| compound | space group | system | method | remark | result | measured |
|---|---|---|---|---|---|---|
| ZnGaAlO4 | Imma | +4.5% biaxial strain in the (100) plane | PBE0@PBE | - | calculated minimum direct energy gap 4.963 eV | - |
| NbW2IrO8 | Cmmm, #65 | sheared by +1.12% between the [100] and [010] axes | PET-OMAD-S (machine-learned potential) | - | total energy per atom referenced to zero strain -0.068 meV/atom; shear stress σ_s 0.220 GPa | - |
| Ag2ZnC4N4S4 | C2/c, #15 | -0.75% [100] uniaxial strain | DFT-PBEsol | - | effective mass of electrons 1.21 m0 | - |
| ordered Sc0.8Al0.2N | R-3m, #166 | - | WC | doubtful: the gap is so narrow that the bands may be crossed or inverted | calculated energy gap 0.05 eV | - |
| BN | P-6m2, #187 | -3% [11-20] uniaxial strain | DFT (LDA) | - | calculated minimum direct energy gap 4.393 eV | BN (hexagonal (h-BN), P63/mmc): smallest direct gap = 6.45 eV (film, doped, 300 K, photocurrent excitation spectroscopy) |
| ordered Ge1.5Si1.5N4 | Pm, #6 | ε_biax = +0.75% in the (001) plane | DFT-r2SCAN | - | a 7.868 Å; cell parameter along the b axis 3.016 Å; unit-cell edge length c 7.822 Å; density 4.288 g cm⁻³; mean nearest-neighbour (NN) spacing 1.770 Å; shortest Si–X distance (X in the first shell) 1.729 Å | - |
| ordered Sn0.125Si0.375Ge0.5 | I-42m, #121 | sheared by +3.6% between the [001] and [110] axes | SevenNet-0 (machine-learned potential) | - | lowest Γ-point phonon frequency excluding acoustic modes (imaginary reported as negative) 84.90 cm^-1 | - |
| RbNaO | P4/nmm, #129 | - | HSE06@PBE | - | calculated minimum direct energy gap 2.297 eV | - |
| ordered Hg0.125Mg0.875S0.75Se0.25 | Cm, #8 | - | DFT (LDA) | - | calculated energy gap 1.75 eV | - |
| Ge3N4 | I-43d | - | PBE0 | - | calculated energy gap 4.16 eV | - |
| ordered PtSe0.5Te1.5 | Pm, #6 | - | DFT-PBEsol | doubtful: it relaxed to a cell whose proportions differ from the given one's by over 8% | V/N 23.2 Å^3/atom | - |
| Ti2CN | P-3m1, #164 | - | DFT-PBE | - | near-Fermi-level density of states (DOS, window half-width ≈ 0.2 eV) 0.437 states/eV per atom; mean magnitude of the group velocity on the Fermi surface 3.608 10⁵ m/s | - |